Simulation summary

FeI2, nanosheet, biaxial strain ε_∥ = +0.5% / GGA-PBE (remark: not the ground state) / a 4.041 Å / geometric thickness (center to center of the outermost atoms) 3.207 Å
GePbCSn (11-20) [P3m1], film 8.1 angstroms in thickness / GGA-PBEsol / electron affinity χ 4.14 eV
In3Ga2AsSb4 (11-20) [R3m], film 6.8 angstroms in thickness / revPBE+D3(BJ) / electron affinity χ 4.10 eV
diamond (C), substitutional P atom (P_C), on 1 of 54 sublattice sites / PBE+D3(BJ) / theoretical largest spacing between adjacent energy levels near the Fermi level 3.851 eV / theoretical HOMO-LUMO gap 0.000 eV [experiment: C (diamond, Fd-3m): band gap 5.45 eV (undoped)]
LaTaO4 (010) [Cmc21], film 22.5 angstroms in thickness / GGA-PBE / surface energy σ 0.66 J/m2
LiNbO3-type ZnGeO3 / r²SCAN / a 5.026 Å / unit-cell parameter c 13.06 Å
Ti2TaNbRu4 [P4/mmm], Hf substituting for Ta, 1 in 4 / r2SCAN+SOC (remark: doubtful) / electronic density of states near the Fermi level (within about 0.4 eV) 0.650 states/eV per atom
Hf3Zr3SiC2N3 [Cm], (010) surface, 10.0 Å film / GGA-PBEsol / mean distance to the closest neighbouring atom 2.180 Å / height difference between the highest and lowest nuclei in the film 8.409 Å / minimum interatomic distance 2.096 Å
PdPb2 (101) [I4/mcm], film 9.1 angstroms in thickness / GGA-PBE / surface energy σ 0.50 J/m2
AuSn2 [Fm-3m] / LDA / electronic density of states near the Fermi level (within about 0.2 eV) 0.532 states/eV per atom / mean Fermi speed 9.626 10⁵ m/s
ordered Al0.25Ga0.75Sb [P-43m], Cd atom occupying a Ga lattice site (Cd_Ga), on 1 of 12 sublattice sites / MACE-MPA-0 (machine-learned potential) / ΔE_sub 0.35 eV
SnZnSe2 [R3m], nanosheet, 3 layers thick / revPBE+D3(BJ) (remark: doubtful) / work function φ 3.84 eV
Rb2Sn2Cl5Br [Cmmm] / SCAN / electron band mass 0.21 mₑ
Ta2O5 [Pbam], neutral Ta interstitial (Ta_i), supercell size: 28 atoms / GGA-PBEsol (remark: doubtful) / maximum atom-resolved spin moment 0.464 Bohr magnetons
6H-ZnS (10-10) [P63mc], film 10.8 angstroms in thickness / HSE06@PBE / electron affinity χ 3.59 eV [experiment: ZnS (phase not stated): electron affinity 3.9 eV (300 K)]
β-MoSi2 (0001) [P6222], film 6.6 angstroms in thickness / PET-OMAD-S (machine-learned potential) / surface energy σ 2.02 J/m2
FeCoPtNi (110) [P4mm], film 5.5 angstroms in thickness / LDA (remark: doubtful) / surface energy σ 2.72 J/m2
NaCu7O4 [C2/m], Cl atom occupying an O lattice site (Cl_O) (4-fold site), on 1 of 8 sublattice sites / r²SCAN (remark: doubtful: the moment doesn't fit the electron count, so bands are partly filled on this k-mesh) / total spin moment per cell 0.877 Bohr magnetons / maximum atom-resolved spin moment 0.121 Bohr magnetons
CuPt-ordered Ga0.5Al0.5As (11-20), film 4.1 angstroms in thickness / WC / E_vac − E_VBM 5.37 eV
Al2Cu, thin film exposing the (110) face, thickness ≈ 12 Å / revPBE / electronic density of states near the Fermi level (within about 0.2 eV) 0.344 states/eV per atom
α-Ga2O3 (10-11) [R-3c], film 8.4 angstroms in thickness / GGA-PBE / E_vac − E_VBM 7.34 eV
ScGe2NbO8 [I-4], neutral Nb on the Ge site (Nb_Ge) (site 1 of 2), supercell size: 24 atoms / r²SCAN / total spin moment per cell 1 Bohr magnetons / maximum atom-resolved spin moment 0.387 Bohr magnetons
TaMoS2Se2 [P-6m2] / LDA (remark: doubtful) / electronic density of states near the Fermi level (within about 0.4 eV) 0.402 states/eV per atom
B1 ZnO / SevenNet-0 (machine-learned potential) / volume 10.2 Å3/atom [experiment: ZnO (P63mc): volume 11.90 Å³/atom (293 K, diffraction)]
monoclinic AlBN2 [Cm], Zn atom occupying a B lattice site (site 3 of 3), doped with 16.7% zinc / LDA / theoretical largest spacing between adjacent energy levels near the Fermi level 2.988 eV / theoretical HOMO-LUMO gap 0.000 eV
ordered Mg0.5Zn0.5O [Cm], Mn atom occupying a Mg lattice site (Mn_Mg) (site 1 of 2), on 1 of 9 sublattice sites / GGA-PBEsol / theoretical HOMO-LUMO gap 0.235 eV
In2AlGaZn2O8 [R3m] / GGA-PBE / D_calc 5.859 g/cm³ / mean distance to the closest neighbouring atom 1.986 Å / a 3.323 Å / unit-cell parameter c 52.02 Å / average nearest-neighbor distance around Ga (CN = 5) 1.951 Å / average nearest-neighbor distance around Al (CN = 5) 1.907 Å
CdMnCl4 [P2/m], nanosheet, 2 layers thick / rev-vdW-DF2 / E_vac − E_VBM 6.57 eV
Y2ScInN4 (010) [C2/m], film 8.4 angstroms in thickness / GGA-PBE / electron affinity χ 2.67 eV
Al4N3P [P3m1], (11-20) surface, 8.2 Å film / LDA / E_vac − E_VBM 4.56 eV
TiVO4 (100) [I-4m2], film 7.5 angstroms in thickness / r²SCAN / E_vac − E_VBM 4.80 eV
MgAg2 [Cmcm], neutral Ag on the Mg site (Ag_Mg), 36-atom host supercell, Mg-rich regime / PET-OMat-S (machine-learned potential) / formation enthalpy 0.81 eV